DFT results

DFT-PBE predicts that orthorhombic zirconium niobium titanium silicide (Zr3NbTi4Si8) (Pmm2, orthorhombic) has a largest Zr–ligand distance in the first coordination shell of 3.102 Å.
DFT-PBEsol gives monoclinic ordered Hf0.5Zr0.5O2 (Cm, monoclinic) a d_avg (Zr site to first-shell neighbours) of 2.081 Å.
PBE+D3(BJ) predicts that trigonal Al4TeSe2S (P3m1, trigonal) (on the lattice of Ga4TeSe2S) has an average nearest-neighbour interatomic distance of 2.479 Å and an average distance from the Al site to its 4 nearest neighbors of 2.502 Å.
When TaGa3 (I4/mmm) is measured, the volume is 16.05 Å³/atom (diffraction). PET-OMat-S (machine-learned potential) predicts that TaGa3 (I4/mmm) has a volume per atom of 16.0 A^3/atom.
PET-OMat-S (machine-learned potential) predicts that hexagonal nickel tantalum nitride (NiTaN2) (P-6m2, hexagonal) has a formation energy of -0.26 eV atom⁻¹.
DFT (LDA) gives orthorhombic ordered In0.75Ga0.25 (Cmmm, orthorhombic) (at 1 GPa) (remark: doubtful) a Fermi-surface average of vF of 11.10 10⁵ m/s.
Experiment gives Li3TaO4 (C2/c) a volume of 9.43 Å³/atom (293 K, diffraction). BLYP predicts that Li3TaO4 (Pmn21) has a volume per atom of 12.2 A^3/atom.
In experiments on CdTe (zincblende, F-43m) at ambient pressure, the hole mass is 0.66 m_e (77 K). DFT-PBEsol predicts that cadmium telluride (CdTe) (at 1 GPa) has a directional harmonic mean hole mass ⟨1/mh*⟩⁻¹ of 0.143 m₀.
DFT-PBE gives monoclinic indium gallium arsenide (In5GaAs6) (Pm, monoclinic) a volume per atom of 28.6 A^3/atom.
PBE+D3(BJ) predicts that trigonal titanium tungsten molybdenum sulfide (TiW2MoS8) (P3m1, trigonal) (+3% uniaxial strain along [11-20], other dimensions held) has a strain energy of 9.657 meV atom⁻¹ and a stress along the uniaxial loading direction (positive for tension) of 5.913 GPa.
DFT-PBEsol predicts that monoclinic intermetallic FeCo5 (P2/m, monoclinic) (+1.2% shear strain between [010] and [001]) has a calculated band gap of 0.00 eV.
Experiment gives Pd (Fm-3m) a bulk modulus of 195 GPa (corrected for zero-point effects). DFT-PBE gives Pd (Fm-3m) (remark: doubtful) an incompressibility of 170 GPa.
DFT-PBEsol gives trigonal WTeReS9 (P3m1, trigonal) (remark: doubtful: the average over energy may be far from the value at the Fermi level itself, and can even change the other way) a mean density of states in a window of roughly ±0.4 eV centred on EF of 0.475 states/eV per atom.
mBJ gives monoclinic yttrium tantalum oxide (YTaO4) (P2_1, monoclinic) an electron band mass of 1.72 m₀.
rev-vdW-DF2 gives orthorhombic Cr2OSI2 (Pmm2, orthorhombic) (at 3 GPa) a magnetic moment per atom of 1.00 Bohr magnetons per atom.
PET-MAD-S 1.6 (machine-learned potential) predicts that trigonal Ga3Al3PSb5 (P3m1, trigonal) has a lowest optical-branch frequency at the BZ center (negative for an imaginary mode) of 31.60 cm-1.
DFT-PBE gives cubic titanium carbide (Ti2C) (Fd-3m, cubic) (-1.5% biaxial strain in the (001) plane) a mean density of states in a window of roughly ±0.4 eV centred on EF of 0.557 states/eV per atom, a strain energy of 3.870 meV atom⁻¹ and a ⟨σ∥⟩ (tension positive) of -3.059 GPa.
DFT-PBE gives Fe6GaSn (P-6m2) (at 5 GPa) an a-axis length of 5.260 Å, a c of 4.232 Å, a density of 8.573 g/cm^3, an average nearest-neighbour interatomic distance of 2.517 Å, a shortest Fe–neighbor distance in the first coordination shell of 2.434 Å and a largest Fe–ligand distance in the first coordination shell of 2.825 Å.
SevenNet-0 (machine-learned potential) gives tetragonal silver lead arsenide (AgPbAs) (P4_2/mmc, tetragonal) an elastic stiffness coefficient c11 of 98.70 GPa, an elastic stiffness coefficient c12 of 21.63 GPa, an elastic stiffness coefficient c13 of 19.54 GPa, an elastic stiffness coefficient c33 of 24.01 GPa and an elastic stiffness coefficient c44 of -4.81 GPa.
DFT-PBE gives InAl2GaO6 (R3) (+3% biaxial strain in the (0001) plane, other dimensions held) a calculated band gap of 2.40 eV.
DFT (LDA) gives trigonal GaAlNSb (P3m1, trigonal) (remark: doubtful) a Fermi-surface average of vF of 7.880 10⁵ m/s.
Experimentally, ZrO2 (monoclinic, P21/c) has a smallest direct gap of 5.3 eV (electron energy loss spectroscopy). HSE06@PBE gives orthorhombic zirconium oxide (ZrO2) (Pbcn, orthorhombic) a calculated direct gap Eg,dir of 6.202 eV.
r2SCAN+D3(BJ) predicts that orthorhombic niobium tungsten molybdenum sulfide (NbWMo2S8) (Pmm2, orthorhombic) (-3% biaxial strain in the (010) plane) has a volume per atom of 17.3 A^3/atom.
MACE-MPA-0 (machine-learned potential) predicts that tetragonal intermetallic VCo3 (I4/mmm, tetragonal) (remark: without LO-TO splitting) has a maximum zone-center phonon frequency (no LO-TO splitting) of 226 cm-1.
SevenNet-l3i5 (machine-learned potential) predicts that trigonal zinc tin nitride (ZnSnN2) (P3m1, trigonal) has a formation energy of 0.11 eV atom⁻¹.
DFT-r2SCAN gives tetragonal lead hafnium zirconium oxide (Pb2HfZrO6) (P4/mmm, tetragonal) a calculated band gap of 2.89 eV.
DFT-PBEsol predicts that Co3NiSi8 (I4/mmm) (+2.25% biaxial strain in the (001) plane, other dimensions held) has a mean density of states in a window of roughly ±0.4 eV centred on EF of 0.284 states/eV per atom, a strain energy of 15.17 meV atom⁻¹ and a ⟨σ∥⟩ (tension positive) of 8.298 GPa.
PET-OMat-S (machine-learned potential) predicts that hexagonal TaWCN (P-6, hexagonal) has a lowest optical-branch frequency at the BZ center (negative for an imaginary mode) of 123.5 cm-1.
MACE-MPA-0 (machine-learned potential) predicts that trigonal scandium gallium nitride (Sc2GaN3) (P-3m1, trigonal) has a shear modulus (VRH average) of 114.7 GPa, a VRH Young's modulus of 289.6 GPa, an elastic stiffness coefficient c11 of 394.0 GPa, an elastic stiffness coefficient c12 of 130.1 GPa, an elastic stiffness coefficient c13 of 93.87 GPa and an elastic stiffness coefficient c33 of 406.4 GPa.
DFT-PBEsol predicts that rhombohedral CoNiGe2Si2 (R-3m, rhombohedral) (+3.38% shear strain between [1-100] and [0001]) has a mean density of states in a window of roughly ±0.2 eV centred on EF of 0.208 states/eV per atom, a strain energy of 2.611 meV atom⁻¹ and a τ of 1.852 GPa.
DFT-PBE gives a free-standing 2D crystal of WSTe (-0.5% biaxial strain in its plane) (remark: doubtful) an electron affinity (EA) of 3.02 eV.
HSE06@PBE gives orthorhombic Ag2PbGeTe4 (Ama2, orthorhombic) (-2.4% biaxial strain in the (001) plane, other dimensions held) a calculated band gap of 0.85 eV.